{"formula": "MgBaNa2P2O8", "sg": "P-3", "xc": "MACE-MPA-0+D3(BJ) (machine-learned potential)", "V/N [A^3/atom]": 12.3, "experimental value": "volume = 12.17 Å³/atom (diffraction)"}